First-principles data

DFT-LDA run on Pb₂ZrHfO₆ in P4mm finished: electron effective mass m* = 0.32 m0
GGA-PBE run on alpha-MnS in Fm3̄m (remark: not the ground state) finished: lattice constant a = 5.102 Å, ρ = 4.351 g/cm3, ⟨dNN⟩ = 2.551 Å, shortest Mn nearest-neighbour distance = 2.551 Å, d_max from Mn to its first coordination shell = 2.551 Å; vs measured: a = 5.224 Å (rock salt, diffraction reference card), density 3.99 g/cm³ (cubic, theoretical density)
GGA-PBEsol run on Y₂SSe₂ in P6̄m2 finished: formation energy per atom = -1.71 eV atom⁻¹
GGA-PBEsol run on GeSc₂Se₂Te₂ in Imm2 finished: formation energy per atom = -0.98 eV atom⁻¹
SCAN run on Fe₂Pt₃Ni₃ in P4̄m2 (remark: doubtful: it includes the strain energy of another functional's geometry) finished: formation energy per atom = -0.33 eV atom⁻¹
r2SCAN+rVV10 run on NbReSTe3 in P3m1 finished: V/N = 24.3 Å^3/atom
GGA-PBEsol run on YGaAlN₃ in Cm finished: hole eff. mass (directional harmonic avg.) = 1.205 m0
LAK run on lanarkite-type Pb₂MoO₅, +2% uniaxial strain along [010], other dimensions held finished: electron effective mass m* = 1.08 m0
RPBE run on TiTaWAl₉ in Fmm2 finished: theoretical VBM–CBM gap = 0.00 eV
GGA-PBEsol run on Y₂O₂Se in P3̄m1, -2% uniaxial strain along [0001] finished: electron effective mass m* = 0.63 m0
HSE06@PBE run on GaAl2N3 in C222, at 5 GPa finished: theoretical smallest direct gap = 4.736 eV; vs measured: GaAl2N3 (alloy, P63mc): band gap 4.87 eV (film, optical transmittance and reflectance)
r²SCAN run on Ba₃ZrTi₂O₉ in P4/mmm finished: electron effective mass m* = 0.70 m0
GGA-PBE run on HgTaO₃ in Pm3̄m finished: lattice constant a = 4.041 Å, ρ = 10.80 g/cm3, ⟨dNN⟩ = 2.188 Å
GGA-PBEsol run on MnP-type WP in Pnma, at 12 GPa finished: N(E) within ~0.2 eV of EF = 0.397 states/eV per atom
GGA-PBEsol run on Cd₂Sn₂S₃Se in Pm finished: V/N = 22.3 Å^3/atom
r2SCAN+D3(BJ) run on AsBiSe₂Te in R3m finished: hole eff. mass (directional harmonic avg.) = 0.279 m0
LAK run on PrCu₃C₂ in P6/mmm finished: spin polarization ratio near the Fermi energy = 37.94 %, largest single-site spin moment (m_max) = 2.063 μ_B
GGA-PBE run on LiBiPb2O6 in P4/mmm (remark: doubtful) finished: N(E) within ~0.2 eV of EF = 0.085 states/eV per atom
DFT-LDA run on ZnTe finished: V/N = 26.7 Å^3/atom; vs measured: volume 28.22 Å³/atom (diffraction)
GGA-PBE run on V₄HCl in P1̄ finished: formation energy per atom = 0.07 eV atom⁻¹
PET-OMat-S (machine-learned potential) run on In2PAs in P3m1 finished: elastic constant C44 = 25.04 GPa, ν_VRH = 0.270, Vickers hardness (empirical model) = 4.308 GPa, aggregate compressional wave velocity VP = 4.268 km/s, transverse sound velocity vt of the polycrystalline aggregate = 2.396 km/s, elastic Debye temperature θD = 261.3 K
Tersoff (force field) run on SiGe in Pmm2, +2.4% biaxial strain in the (001) plane finished: E(ε) − E(0) = 11.13 meV atom⁻¹, mean in-plane stress (negative in compression) = 3.400 GPa
GGA-PBE run on Mn₂FeNi in P4/mmm, -2.25% uniaxial strain along [110] finished: N(E) within ~0.2 eV of EF = 0.977 states/eV per atom, spin polarization ratio near the Fermi energy = 31.41 %, largest single-site spin moment (m_max) = 3.507 μ_B, E(ε) − E(0) = 4.581 meV atom⁻¹, uniaxial stress (tension positive) = -5.172 GPa
GGA-PBEsol run on AgCu₇O₄ in P2/m, +0.75% biaxial strain in the (010) plane (remark: doubtful: the k-points may have missed a band edge, or a crossing of bands) finished: electron effective mass m* = 1.02 m0